compound, symmetry, case, theory, remark, result, expt.
In₂Ga₃PSb₄, "R3m, rhombohedral", -3% biaxial strain in the (10-10) plane, WC, "doubtful: the k-mesh, or the interpolation on it, may be too coarse", mean density of states in a window of roughly ±0.2 eV centred on E_F 0.078 states/eV per atom, -
MnFePdNi₅, "Amm2, orthorhombic", -3.6% uniaxial strain along [010], MACE-MPA-0 (machine-learned potential), -, energy difference ΔE with respect to the unstrained lattice 7.408 meV/atom; uniaxial stress (tension positive) -5.167 GPa, -
GeBi₄Te₇, "P3̄m1, trigonal", at 2 GPa, rev-vdW-DF2, -, volume per atom 31.8 Å3/atom, -
NaMnAs, P4/nmm, -, PBEsol, -, bulk elastic modulus 41 GPa, -
TiVAs₄, "Pnnm, orthorhombic", -, PBE, -, volume per atom 16.8 Å3/atom, -
InAlP₂, "P3m1, trigonal", +1% biaxial strain in the (0001) plane, PBE, -, strain perpendicular to the (0001) plane -0.484 %, -
tetragonal HfO₂, -, "+2% uniaxial strain along [001], other dimensions held", PBEsol, -, mean nearest-neighbour (NN) spacing 2.051 Å; shortest O–X distance (X in the first shell) 2.051 Å; longest O bond length in the first coordination shell 2.051 Å, -
pyrite-type SnO₂, -, -, PBEsol, -, Hill shear modulus 105.3 GPa; VRH Young's modulus 271.0 GPa; E − E_rutile 80.57 meV/atom; Voigt-Reuss-Hill Poisson ratio ν_VRH 0.286; longitudinal sound speed in the polycrystalline material 6.865 km s⁻¹; S-wave velocity of the polycrystalline material 3.755 km s⁻¹, "SnO2 (P42/mnm): shear modulus 101 GPa (single crystal, Voigt-Reuss-Hill average of ultrasonic elastic constants), Young's modulus 233 GPa, transverse speed of sound 3.809 km/s (single crystal, Voigt-Reuss-Hill average of ultrasonic elastic constants); SnO2 (rutile, P42/mnm): Poisson's ratio 0.294 (298 K, Hill average from single-crystal constants, ultrasonic pulse), longitudinal speed of sound 7.062 km/s (298 K, Hill average from single-crystal constants, ultrasonic pulse)"
Cs₂TlBiBr₆, "P4/mmm, tetragonal", P4/mmm order with 33% unlike pairs, PBE+D3(BJ), -, E − E(Fm3̄m ordering) 76.54 meV/atom, -
paratellurite (TeO₂), -, -, LDA, -, calculated E_g (direct) 2.818 eV, "smallest direct gap 3.79 eV (alpha-TeO2 (paratellurite), powder, diffuse reflectance spectroscopy)"
CoPt₂Si₆, "Immm, orthorhombic", -, PBE, -, calculated band gap 0.00 eV, -
MgScGaO4, R3m, +3% uniaxial strain along [0001], PBE, -, volume per atom 11.7 Å3/atom, -
GeMoCSn, "Pmm2, orthorhombic", -, PBE, -, calculated band gap 0.00 eV, -
ZrSnS₄, -, two-dimensional structure, r²SCAN, doubtful: it includes the strain energy of another functional's geometry, heat of formation -1.10 eV per atom, -
GaAl₃N₄, "P3m1, trigonal", -1.5% biaxial strain in the (0001) plane, HSE06@PBE, -, calculated band gap 4.77 eV, "Al0.75Ga0.25N (alloy, wurtzite, P63mc): band gap 5.25 eV (film, 300 K, deep-UV photoluminescence)"
Ga2NAs, P3m1, -, PBE+SOC, -, calculated band gap 0.00 eV, -
TaNbN₂, "P6̄m2, hexagonal", -, PBEsol, -, mean density of states in a window of roughly ±0.4 eV centred on E_F 0.096 states/eV per atom; E − E(Pmm2 ordering) 0.946 meV/atom, -
Ag₃CuNi₂Sn₂, "P4̄m2, tetragonal", +0.8% uniaxial strain along [100], r²SCAN, -, calculated band gap 0.00 eV, -
CoNi₂Cu₃Sn₂, "Pm, monoclinic", -1.5% uniaxial strain along [100], r²SCAN, -, mean density of states in a window of roughly ±0.2 eV centred on E_F 0.576 states/eV per atom; energy difference ΔE with respect to the unstrained lattice 1.293 meV/atom; uniaxial stress (tension positive) -1.981 GPa, -
rock-salt AgCl, "Fm3̄m, cubic", started as rocksalt, PBE, -, volume per atom 22.0 Å3/atom, volume 21.33 Å³/atom (diffraction)
GeSb₂S₄, "I4̄m2, tetragonal", -, LDA, -, volume per atom 22.1 Å3/atom, -
ScGaN₂, "R3̄m, rhombohedral", -, PBEsol, -, theoretical density 5.763 g cm⁻³; mean nearest-neighbour (NN) spacing 2.163 Å; a 3.090 Å; c-axis lattice parameter 29.84 Å; average Ga-site bond length (6 nearest neighbors) 2.147 Å, -
K₃NaCrCl₆, "R3̄m, rhombohedral", -, LDA, -, volume per atom 26.3 Å3/atom, -
delafossite AgInO2, R-3m, -, PBE+D3(BJ), -, volume per atom 15.0 Å3/atom, volume 14.63 Å³/atom (diffraction)
ZrSi₃O₈, "P4̄m2, tetragonal", -, r²SCAN, -, volume per atom 19.8 Å3/atom, -
Zn₂SnSiO₆, "R3, rhombohedral", -, PBEsol, -, theoretical density 6.090 g cm⁻³; mean nearest-neighbour (NN) spacing 1.876 Å; a 5.078 Å; c-axis lattice parameter 13.69 Å; average Sn-site bond length (6 nearest neighbors) 2.068 Å, -
LaYAl2O6, I-42m, "-4.5% uniaxial strain along [001], other dimensions held", optB86b-vdW, doubtful, reciprocal of the direction-averaged inverse hole effective mass 1.971 m0, -
InSbTe3, Cm, at 0.5 GPa, PBEsol, doubtful: the gap is so narrow that the bands may be crossed or inverted, calculated band gap 0.02 eV, -
CoNiGeSi, "P4mm, tetragonal", -, WC, -, average v_F 3.395 10⁵ m/s, -
RuCo₃, "C2/m, monoclinic", on the lattice of FeCo3, PBE, -, mean density of states in a window of roughly ±0.2 eV centred on E_F 1.574 states/eV per atom; average v_F 2.548 10⁵ m/s; spin polarization P close to the Fermi level -11.56 %; max. atomic spin moment m_s 1.134 Bohr magnetons, -
KNbO3, Pm-3m, -, PBEsol, -, total energy with respect to the P4mm structure 7.93 meV/atom, -
Ti₂NbMoN₄, "P3m1, trigonal", -, SevenNet-l3i5 (machine-learned potential), -, elastic stiffness coefficient c44 74.45 GPa, -